Simulation summary

Formula	Symmetry	Case	Method	Result	expt.
stishovite (SiO2)	P42/mnm	-	rigid-ion Morse (force field)	G_Hill 144.5 GPa; Young's modulus (Voigt–Reuss–Hill average) 373.1 GPa; elastic stiffness c11 458.1 GPa; elastic stiffness c12 127.2 GPa; elastic stiffness c13 247.7 GPa; elastic stiffness c33 601.7 GPa	shear modulus = 220 GPa (stishovite (rutile structure), 298 K, isotropic average), Young's modulus = 531 GPa (ultrasonic sound velocities), C11 = 453 GPa (stishovite (rutile structure), 298 K), C12 = 211 GPa (stishovite (rutile structure), 298 K), C13 = 203 GPa (stishovite (rutile structure), 298 K), C33 = 776 GPa (stishovite (rutile structure), 298 K)
boron arsenide (BAs)	P6_3mc, no. 186	with the lattice vectors of BP	LDA	G_Hill 163.5 GPa; Young's modulus (Voigt–Reuss–Hill average) 408.2 GPa; elastic stiffness c11 518.4 GPa; elastic stiffness c12 165.7 GPa; elastic stiffness c13 115.9 GPa	unstrained BAs (cubic, F-43m): shear modulus = 128 GPa, Young's modulus = 388 GPa (single crystal)
HfV3O8	Immm, no. 71	-	SevenNet-l3i5 (machine-learned potential)	G_Hill 87.00 GPa; Young's modulus (Voigt–Reuss–Hill average) 230.5 GPa	-
CoRuGeSi	Pmn2_1, no. 31	-	SevenNet-0 (machine-learned potential)	G_Hill 49.58 GPa; Young's modulus (Voigt–Reuss–Hill average) 134.3 GPa; Poisson's ratio νH in the Hill approximation 0.355; polycrystalline longitudinal sound velocity 5.237 km/s; vt (polycrystal) 2.485 km/s; elastic Debye temperature θD 349.7 K	-
SnAlS2F	P4/mmm, no. 123	-	LDA	G_Hill 64.47 GPa; Young's modulus (Voigt–Reuss–Hill average) 158.8 GPa; elastic stiffness c11 185.4 GPa; elastic stiffness c12 67.07 GPa; elastic stiffness c13 40.38 GPa; elastic stiffness c33 220.6 GPa	-
Ga2AlP3	P3m1, no. 156	-	GFN1-xTB (tight binding)	G_Hill 37.64 GPa; Young's modulus (Voigt–Reuss–Hill average) 95.59 GPa; elastic stiffness c11 126.4 GPa; elastic stiffness c12 44.64 GPa; elastic stiffness c13 37.27 GPa; elastic stiffness c33 131.8 GPa	-
lithium antimonide (Li3Sb)	Fm-3m, no. 225	-	r2SCAN	G_Hill 27.97 GPa; Young's modulus (Voigt–Reuss–Hill average) 65.78 GPa; elastic stiffness c11 48.89 GPa; elastic stiffness c12 26.31 GPa; elastic stiffness c44 50.48 GPa	-
Zn5HgSe6	P3m1, no. 156	-	SevenNet-0 (machine-learned potential)	G_Hill 18.72 GPa; Young's modulus (Voigt–Reuss–Hill average) 50.32 GPa; elastic stiffness c11 82.77 GPa; elastic stiffness c12 40.35 GPa; elastic stiffness c13 35.34 GPa; elastic stiffness c33 96.88 GPa	-
CoNiGeSi	P2_1/m, no. 11	-	PET-OMat-S (machine-learned potential)	G_Hill 64.07 GPa; Young's modulus (Voigt–Reuss–Hill average) 169.0 GPa	-
TaSi3C2Ge2	Pm	-	PET-OMat-S (machine-learned potential)	G_Hill 69.77 GPa; Young's modulus (Voigt–Reuss–Hill average) 178.0 GPa	-
β-InSe	P63/mmc	-	PBE+D3(BJ)	G_Hill 14.69 GPa; Young's modulus (Voigt–Reuss–Hill average) 37.49 GPa; elastic stiffness c11 64.07 GPa; elastic stiffness c12 21.34 GPa; elastic stiffness c13 12.67 GPa	-
TiAgAl	P3m1, no. 156	with the lattice vectors of TiCuAl	MACE-MPA-0 (machine-learned potential)	G_Hill 31.85 GPa; Young's modulus (Voigt–Reuss–Hill average) 89.90 GPa; elastic stiffness c11 217.6 GPa; elastic stiffness c12 133.3 GPa; elastic stiffness c13 128.0 GPa; elastic stiffness c33 326.6 GPa	-
Mg2Zn4Se3Te3	P3m1, no. 156	-	MACE-MPA-0+D3(BJ) (machine-learned potential)	G_Hill 17.12 GPa; Young's modulus (Voigt–Reuss–Hill average) 46.01 GPa; elastic stiffness c11 74.24 GPa; elastic stiffness c12 40.47 GPa; elastic stiffness c13 30.10 GPa; elastic stiffness c33 91.01 GPa	-
germanium nitride (Ge3N4)	Fd-3m, no. 227	with the lattice vectors of Si3N4	PBE	G_Hill 205.7 GPa; Young's modulus (Voigt–Reuss–Hill average) 540.2 GPa; elastic stiffness c11 652.3 GPa; elastic stiffness c12 395.4 GPa; elastic stiffness c44 282.1 GPa	unstrained Ge3N4 (γ, spinel, Fd-3m): shear modulus = 141 GPa (nanoindentation)
Pb2SSe	R-3m	-	PBE	G_Hill 28.49 GPa; Young's modulus (Voigt–Reuss–Hill average) 71.75 GPa; elastic stiffness c11 85.50 GPa; elastic stiffness c12 26.34 GPa; elastic stiffness c13 37.22 GPa	-
MgO	Fm-3m	-	rigid-ion Morse (force field)	G_Hill 101.0 GPa; Young's modulus (Voigt–Reuss–Hill average) 252.5 GPa; elastic stiffness c11 295.3 GPa; elastic stiffness c12 105.1 GPa; elastic stiffness c44 105.1 GPa; Poisson's ratio νH in the Hill approximation 0.250	shear modulus = 128 GPa (cubic, polycrystal, 293 K), Young's modulus = 310 GPa (at room temperature, on a single crystal), C11 = 297.1 GPa (rocksalt, single crystal, Brillouin scattering), C12 = 96.5 GPa (rock salt, single crystal, 293 K), C44 = 148 GPa (single crystal, 298 K, adiabatic), Poisson's ratio = 0.18 (298 K)
hcp copper	-	-	PET-OMat-S (machine-learned potential)	G_Hill 48.07 GPa; Young's modulus (Voigt–Reuss–Hill average) 129.6 GPa; elastic stiffness c11 212.1 GPa; elastic stiffness c12 123.3 GPa; elastic stiffness c13 92.06 GPa; elastic stiffness c33 245.4 GPa	Cu (Fm-3m): shear modulus = 46 GPa (99.90% pure), Young's modulus = 123 GPa (approximate value)
SnPb2C3	Imm2, no. 44	-	PET-MAD-S 1.6 (machine-learned potential)	G_Hill 63.62 GPa; Young's modulus (Voigt–Reuss–Hill average) 156.4 GPa; Poisson's ratio νH in the Hill approximation 0.229; polycrystalline longitudinal sound velocity 4.530 km/s; vt (polycrystal) 2.685 km/s; elastic Debye temperature θD 338.8 K	-
ScGaO3	R32	-	PBE	G_Hill 77.54 GPa; Young's modulus (Voigt–Reuss–Hill average) 204.0 GPa; elastic stiffness c11 315.5 GPa; elastic stiffness c12 148.0 GPa; elastic stiffness c13 116.5 GPa	-
rock salt cadmium oxide	-	-	PBE	G_Hill 45.02 GPa; Young's modulus (Voigt–Reuss–Hill average) 120.8 GPa; elastic stiffness c11 183.9 GPa; elastic stiffness c12 98.18 GPa; elastic stiffness c44 46.53 GPa; Poisson's ratio νH in the Hill approximation 0.341	-
NbCrN2	P3m1	-	PET-OMat-S (machine-learned potential)	G_Hill 38.51 GPa; Young's modulus (Voigt–Reuss–Hill average) 108.4 GPa; elastic stiffness c11 244.4 GPa; elastic stiffness c12 166.9 GPa; elastic stiffness c13 160.9 GPa; elastic stiffness c33 307.3 GPa	-
SrTiNi2Sb2	R3m, no. 160	-	PET-OMat-S (machine-learned potential)	G_Hill 41.58 GPa; Young's modulus (Voigt–Reuss–Hill average) 104.4 GPa; elastic stiffness c11 140.7 GPa; elastic stiffness c12 46.88 GPa; elastic stiffness c13 41.97 GPa; elastic stiffness c33 105.4 GPa	-
TaMo3N4	P-3m1, no. 164	-	PET-OMat-S (machine-learned potential)	G_Hill 204.8 GPa; Young's modulus (Voigt–Reuss–Hill average) 513.9 GPa; elastic stiffness c11 586.9 GPa; elastic stiffness c12 239.7 GPa; elastic stiffness c13 194.8 GPa; elastic stiffness c33 715.8 GPa	-
Al2NP	P3m1, no. 156	-	r2SCAN	G_Hill 68.60 GPa; Young's modulus (Voigt–Reuss–Hill average) 173.4 GPa; elastic stiffness c11 210.9 GPa; elastic stiffness c12 73.60 GPa; elastic stiffness c13 65.47 GPa; elastic stiffness c33 276.1 GPa	-